| formula | symmetry | method | remark | volume [Å³ per atom] | experiment |
|---|---|---|---|---|---|
| CuGaSe2 | I-42m | hybrid DFT (HSE06) | - | 24.6 | CuGaSe2 (I-42d): volume 21.76 Å³/atom (293 K, diffraction) |
| BaMgSi | Pnma | PBEsol+D3 | - | 26.4 | BaMgSi (P4/nmm): volume 27.88 Å³/atom (diffraction) |
| ordered Cs₀.₅Rb₃.₅AsI | Pm | DFT (r2SCAN) | - | 53.2 | - |
| FeRh₄AuGa₂ | P4/mmm | hybrid DFT (HSE06) | doubtful: it relaxed to a cell whose proportions differ from the given one's by over 8% | 14.1 | - |
| CoCu₂In₃ | C2/m | hybrid DFT (HSE06) | - | 16.0 | - |
| BSi2P | I-42d | DFT-PBEsol | - | 15.1 | - |
| InGa₅TeSe₅ | Cm | rVV10 | - | 27.6 | - |
| V₄Rh₅ | I4/mmm | PET-OMat-S (machine-learned potential) | - | 13.9 | - |
| LaAu2ZnGa | I-4m2 | r²SCAN+SOC | - | 20.9 | - |
| V8Ir | I4/mmm | PET-OMat-S (machine-learned potential) | - | 13.5 | - |
| Mn7As4 | P-6m2 | DFT (r2SCAN) | - | 14.9 | - |
| TiNb₅Co₁₆Al₂ | Fmmm | DFT-PBEsol | - | 11.8 | - |
| CaPdAlSi₂ | I4̄m2 | MACE-MPA-0 (machine-learned potential) | - | 17.6 | - |
| PtNi₂Cu₅ | I4/mmm | MACE-MPA-0 (machine-learned potential) | - | 12.2 | - |
| ReAuGa₂ | Pmma | MACE-MPA-0 (machine-learned potential) | doubtful: it relaxed to a cell whose proportions differ from the given one's by over 8% | 16.2 | - |
| Ge₃Sn₂C₃ | Fmm2 | DFT-PBEsol | - | 16.3 | - |
| ordered PtS₀.₅SeTe₀.₅ | P2₁ | rVV10 | - | 24.7 | - |
| Fe₃CoB₄ | Cm | DFT (r2SCAN) | doubtful: it relaxed to a cell whose proportions differ from the given one's by over 8% | 8.0 | - |
| Pd₄Au₃Al | I4/mmm | DFT-PBEsol | - | 15.3 | - |
| BiSb3S2Se4 | Pm | r²SCAN+D3(BJ)+SOC | - | 27.1 | - |
| IrGe₄ | Ccce | DFT-PBEsol | - | 17.1 | - |
| Sc₁₀SbAs₇Se₂ | Pm | hybrid DFT (HSE06) | - | 20.8 | - |
| HfWPd₂Si₂ | Pmn2₁ | DFT (r2SCAN) | - | 15.1 | - |
| CuSn₄ | Ccce | DFT (r2SCAN) | - | 24.0 | - |
| AgCoF4 | Cmmm | hybrid DFT (HSE06) | not the ground state | 14.4 | - |
| Zr2Se3Te | C2/m | rVV10 | - | 27.6 | - |
| CoNi₃Cu₂ | P4mm | DFT (r2SCAN) | - | 10.9 | - |
| Sr₃Pt | P6₃22 | vdW-DF3-opt1 | - | 40.2 | - |
| BaSrScBiO6 | R3 | DFT (r2SCAN) | - | 14.3 | - |
| NiRh₇Pd₂ | C2 | MACE-MPA-0 (machine-learned potential) | - | 14.1 | - |
| Ni₂InSnBi₂ | P4₂/mcm | r²SCAN+rVV10 | - | 21.7 | - |
| ordered Cd₀.₂₅Zn₀.₇₅Se₀.₇₅Te₀.₂₅ | P3m1 | DFT-PBEsol | - | 25.0 | - |